First-principles data

PBEsol predicts that ZnAgCl3 in P-31m has an average volume per atom of 21.8 Å³/atom.
PBEsol gives InAl2BN4 in P-42m (at 2.5 GPa) an average volume per atom of 10.1 Å³/atom.
LAK predicts that ordered Si₀.₅Sn₀.₅ in R3̄m, rhombohedral (+0.5% uniaxial strain along [0001]) has an average volume per atom of 28.3 Å³/atom.
r2SCAN predicts that Mg2Si in Fm-3m (+3% biaxial strain in the (110) plane) has an average volume per atom of 22.3 Å³/atom. In the lab, unstrained Mg2Si (Fm-3m) shows a volume of 21.34 Å³/atom (diffraction).